Computed values

When zinc hafnium oxide (Zn$_2$HfO$_4$) (P4$_1$22, tetragonal) is calculated with r2SCAN, the bulk elastic modulus is 164 GPa.

When the (11-1) surface of Ba9Nb10O30 (P-1) is calculated with r2SCAN, the electron work function is 2.42 eV.

We ran r2SCAN on the Ca-Au-Pb compound Ca$_2$Au$_2$Pb (P4/mbm, tetragonal) and found that its bulk elastic modulus is 55 GPa.

We ran r2SCAN on silver zinc indium sulfide (AgZn$_2$InS$_4$) (I$\bar{4}$, tetragonal) and found that its bulk elastic modulus is 70 GPa.

When CsSbCl$_4$ (P2/c, monoclinic) is calculated with vdW-DF3-opt2, the mass per unit volume is 3.31 g/cm^3 and the decomposition energy (negative if stable) is 45 meV/atom.

In experiments on Ti2O3 (R-3c), the band gap is 0.2 eV (corundum, approximate, semiconducting phase below 390 K). When corundum-type Ti2O3 (R-3c) is calculated with r2SCAN, the theoretical band-gap energy is 0.00 eV.

When BiSb24As7S48 (Cm) is calculated with r2SCAN, the formation energy from the elements is -0.26 eV atom⁻¹.

When magnesium zinc nitride (MgZn$_2$N$_2$) (P$\bar{3}$m1, trigonal) is calculated with r2SCAN, the mass per unit volume is 5.60 g/cm^3, the decomposition energy (negative if stable) is 33 meV/atom and the cohesive energy (E$_{coh}$) is 3.16 eV atom⁻¹.

We ran r2SCAN on gallium niobium oxide (GaNbO$_3$) (C2/m, monoclinic) and found that its volume per atom is 17.1 Å³/atom.

When P at an interstitial site (P$_{\mathrm{i}}$) in scandium hafnium nitride (ScHf$_6$N$_8$) (Fm$\bar{3}$m, cubic) is calculated with r2SCAN, the E$_{bind}$ (single P interstitial) is -2.80 eV, the effective volume of one added phosphorus atom is 6.1 Å3 and the change in total magnetization of the cell upon insertion of one P atom is 0.00 Bohr magnetons.

When Bi3IrO7 (Cmcm) is calculated with r2SCAN, the shear modulus is 66 GPa and the tensile modulus is 174 GPa.

When Li3Ni4Ge2 (P-3m1) (compare: mixture) is calculated with RPBE against the same mixture relaxed again, the RPBE reaction energy for formation from the competing phases is 11 meV/atom.

We ran r²SCAN+rVV10 on the Ba-Ca-Bi compound BaCaBi (I4/mmm, tetragonal) and found that its mass per unit volume is 5.50 g/cm^3, its decomposition energy (negative if stable) is -56 meV/atom, its cohesive energy (E$_{coh}$) is 3.38 eV atom⁻¹ and its N(E$_F$) is 0.13 per eV per atom.

We ran r2SCAN on lithium tin oxide (Li$_4$Sn$_3$O$_8$) (R$\bar{3}$m, rhombohedral) and found that its theoretical band-gap energy is 3.38 eV.

We ran r2SCAN on ErFe3Co2 (P6/mmm) and found that its mass per unit volume is 8.78 g/cm^3, its decomposition energy (negative if stable) is 58 meV/atom and its N(E$_F$) is 0.54 per eV per atom.

We ran r2SCAN on the Sc-Pt-Ga compound Sc$_2$Pt$_5$Ga (Cmmm, orthorhombic) and found that its volume per atom is 15.8 Å³/atom.

When the Ca-Rh compound Ca$_2$Rh$_3$ (Cmce, orthorhombic) is calculated with r2SCAN, the volume per atom is 20.3 Å³/atom.

When the (40$\bar{1}$) surface of tin telluride (Sn$_2$Te$_5$) (C2/m, monoclinic) is calculated with r²SCAN+rVV10, the surface formation energy is 0.30 J m⁻².

Experiment gives CdGeP2 (I-42d) a band gap of 1.72 eV. We ran HSE06 on CdGeP$_2$ chalcopyrite and found that its theoretical band-gap energy is 1.75 eV.

We ran r2SCAN on CaCo2Si2 (I4/mmm) and found that its theoretical band-gap energy is 0.00 eV.

When PtSi$_{15}$C$_{16}$ (I$\bar{4}$2m, tetragonal) (no spin) is calculated with r2SCAN, the mass per unit volume is 3.98 g/cm^3, the cohesive energy (E$_{coh}$) is 6.31 eV atom⁻¹ and the N(E$_F$) is 0.06 per eV per atom.

We ran r2SCAN on the (130) surface of vanadium carbide (V$_3$C) (Cmcm, orthorhombic) and found that its electron work function is 4.15 eV.

We ran r2SCAN on the (221) surface of Hf-Ni-Ga compound Hf$_4$NiGa (P4/mcc, tetragonal) and found that its surface formation energy is 2.11 J m⁻².

In the lab, BaNd2ZnO5 (I4/mcm) shows a volume of 14.72 Å³/atom (diffraction). We ran r2SCAN on barium neodymium zinc oxide (BaNd$_2$ZnO$_5$) (I4/mcm, tetragonal) and found that its volume per atom is 14.7 Å³/atom.

We ran BEEF-vdW, on RPBE's structures on the (0001) surface of AlB2-type CaGa2 (P6/mmm) and found that its BEEF-vdW hydrogen adsorption energy E$_{ads}$ is -0.49 eV.

We ran PBE0 on strontium copper hafnium oxide (SrCuHf$_7$O$_{16}$) (P1, triclinic) (remark: the magnetic order is undecided) and found that its maximum magnetic moment on an individual atom is 0.72 Bohr magnetons, its saturation magnetization is 0.04 T and its energy of the lowest non-ferromagnetic order relative to the ferromagnetic state is 0.0 meV per magnetic atom.

We ran r²SCAN+rVV10 on BaCu2Te2 (Pnma) and found that its mass per unit volume is 6.81 g/cm^3, its decomposition energy (negative if stable) is 16 meV/atom and its cohesive energy (E$_{coh}$) is 3.97 eV atom⁻¹.

We ran r²SCAN+rVV10 on the (010) surface of bismuth gallium oxide (BiGaO$_3$) (Pcca, orthorhombic) (remark: about 1.9 eV more on a face of like energy) and found that its χ (semilocal DFT) is 2.49 eV and its depth of the valence band maximum below the vacuum level in semilocal DFT is 4.87 eV.

When cobalt gallium aluminum fluoride (Co$_3$Ga$_6$Al$_{18}$F) (P$\bar{6}$, hexagonal) (no spin) is calculated with r2SCAN, the mass per unit volume is 4.17 g/cm^3, the cohesive energy (E$_{coh}$) is 3.65 eV atom⁻¹ and the N(E$_F$) is 0.369 per eV per atom.

We ran r2SCAN on the (101) surface of titanium tantalum germanide (Ti$_4$TaGe$_3$) (I4/mcm, tetragonal) and found that its surface formation energy is 1.89 J m⁻².

We ran r2SCAN on the (103) surface of SrPtGe3 (I4mm) and found that its surface formation energy is 0.89 J m⁻².

When MgI$_2$O$_6$ (P2$_1$, monoclinic) is calculated with r²SCAN+U, scaled to measurement, the r2SCAN+U-derived photon energy of Mn(II) emission is 1.85 eV.